First-principles data

At the AM05 level, a (111)-oriented surface of L12-ordered Pd3Co (film thickness 8.9 Å) (remark: doubtful) shows a density of states within about 0.2 eV of the Fermi level of 1.707 states/eV per atom.
At the HSE06+D3(BJ) level, Sb on the Te site (site 3 of 4) in HgZn5Se2Te4 (P3m1) (25% Sb doping) shows a computed gap between filled and empty levels of 0.000 eV.
At the PBE0@PBE level, the (11-20) surface of ZnSiN2 (P3m1) (9.2 Å film) shows an ionization energy of 6.5 eV.
At the AM05 level, GaInS3 (Cc) (remark: doubtful: it includes the strain energy of another functional's geometry) shows a formation energy of -0.6 eV per atom.
According to HSE06@PBE, a free-standing 2D crystal of AlInS3 (Cm) (thickness of 3 layers) (remark: doubtful) has an ionization energy of 7.1 eV.
Experiment gives W0.5Mo0.5SSe (alloy, P63/mmc) an optical gap of 1.74 eV (nanostructure, UV-Vis absorbance). At the PBE+D3(BJ) level, ordered W0.5Mo0.5SSe (P-6m2) shows a computed widest gap near the Fermi level of 0.596 eV and a computed gap between filled and empty levels of 0.596 eV.
At the DFT-r2SCAN level, VIr3 (I4/mmm) shows a lattice constant a of 3.818 Å and a lattice constant c of 7.602 Å.
As measured, Bi2Se3 (tetradymite-type layered, R-3m) has an optical gap of 0.82 eV (few layers, film, 2 layers, optical absorption). According to HSE06@PBE, a free-standing 2D crystal of rhombohedral Bi2Se3 (R-3m) (thickness of 3 layers) has a computed smallest direct gap of 0.711 eV.
At the PBE+D3(BJ) level, a sheet of 3R-TaS2 (R3m) (3 layers) shows a mean distance to the nearest neighbour of 2.470 Å, a height between the outermost atoms of 15.09 Å and a mean spacing of the layers of 5.972 Å.
In experiments on SnCs2Cl6 (Fm-3m), the volume is 30.78 Å³/atom (diffraction). According to PET-MAD-S 1.6 (machine-learned potential), vacancy-ordered double perovskite SnCs2Cl6 has a volume of 32 Å³ per atom.
At the PW91 level, Si on the Ga site (site 3 of 3) in ordered Ga0.75Al0.25As0.75Sb0.25 (P3m1) (1 in every 12 substituted) (remark: doubtful: it includes the strain energy of another functional's geometry) shows a substitution energy of 1.2 eV.
At the DFT-PBE level, Ge on the Ga site in ordered LaGa0.5Al0.5O3 (R-3) (1 in every 4 substituted) shows a net spin moment of the cell of 0.999 μB and a largest spin moment on one atom of 0.343 μB.